DFT results

rock-salt NaBr by HSEsol → volume 26 Å³/atom; vs measured: volume = 26.64 Å³/atom (diffraction)
In₂Eu₃P₄ (Pnnm, no. 58) by vdW-DF-cx → volume 24 Å³/atom; vs measured: volume = 25.59 Å³/atom (90 K, diffraction)